DFT results

- CeNi2As2 [#129], (102) surface: r2SCAN surface energy 1.11 J/m2
- orthorhombic Gd2TiO5: r2SCAN calculated band gap 3.76 eV
- Zn17FeW18N36 [#12]: r2SCAN bulk modulus 288 GPa
- Ag2InBSe4 [#82], (100) surface: r2SCAN surface energy 0.53 J/m2
- BaZrTeO6 [#163]: HSE06 calculated least direct gap 4.64 eV
- Sr(SCN)2 [#15], (100) surface: r2SCAN surface energy 0.18 J/m2
- Ca3SnSe4 [#123]: r2SCAN net moment 0.00 μB/atom
- PbNb2O6 [#62]: r2SCAN volume 13.4 Å³/atom; vs measured: PbNb2O6 (R3m): volume = 13.62 Å³/atom (diffraction)
- ZnBeGe2N4 [#82], start: r²SCAN: G0W0@r2SCAN least direct gap by G0W0 from r2SCAN 4.13 eV, excess of the least direct gap over the band gap by G0W0 from r2SCAN 0.00 eV
- Ta5NbC6 [C2/m]: PBEsol density 13.51 g/cm³, energy above competing phases 4 meV/atom, states at Fermi level 0.29 per eV per atom
- Y7Zr8RuN16 [P-1]: r2SCAN bulk modulus 215 GPa
- Ti4NiC2 [#63]: r2SCAN density 5.26 g/cm³, energy above competing phases 39 meV/atom, cohesive energy 6.24 eV/atom, states at Fermi level 0.48 per eV per atom